First-principles data

crystal  symmetry  case  method  remark  result  measured
tetragonal BaSr2Mn4Hg2As4  I4/mmm, No. 139  -  r²SCAN  -  density 6.45 g/cm³; energy above competing phases 33 meV/atom; cohesive energy 3.22 eV/atom; states at Fermi level 0.29 per eV per atom  -
ScMoO2  P-3  -  r²SCAN  -  energy of formation -2.62 eV per atom  -
monoclinic ScIn3O6  C2, No. 5  -  r²SCAN  -  energy of formation -2.34 eV per atom  -
LaMgNiN3  I4mm  -  r²SCAN  the magnetic order is undecided  net moment 0.17 μB per atom  -
hexagonal Sc2Fe3Ru  P63/mmc, No. 194  double counting: fixed, bands: r2scan, kelvin: 600  r2SCAN+DMFT at 600 K with a fixed double counting  -  magnetic ions' share of the states at the poorer edge of the gap by DMFT, taken as 0 if there is no gap or a wide band sets it 0.00 %  -
ZnMnCrTe3  P4mm  -  r2SCAN+rVV10  -  largest atomic moment 4.11 μB; magnetisation 0.00 T; size of the spin polarisation at Fermi level 0.00 %; lead of parallel spins over the best other order -184 meV per magnetic atom  -
Pd2O(SO4)  P222  -  r2SCAN+rVV10  -  energy of formation -0.94 eV per atom  -
monoclinic Sm4EuNi3C  C2/m, No. 12  -  r²SCAN  4f moments left out; the magnetic order is undecided  net moment 0.88 μB per atom  -
tetragonal Si3N4 (silicon nitride)  I-42m, No. 121  -  r²SCAN  -  energy of formation -1.10 eV per atom  Si3N4 (P63): formation enthalpy = -1.226 eV/atom (powder, 298.15 K, fluorine combustion calorimetry)
CsCuHfS3  Cmcm  (130) surface  r²SCAN  -  surface energy 0.40 J/m²  -
LaThCo4B4  Cmmm  (031) surface, no spin  r²SCAN  -  work function 3.49 eV  -
tetragonal K3VO4 (tripotassium vanadate)  I-42m, No. 121  -  HSE  -  calculated band gap 5.45 eV  -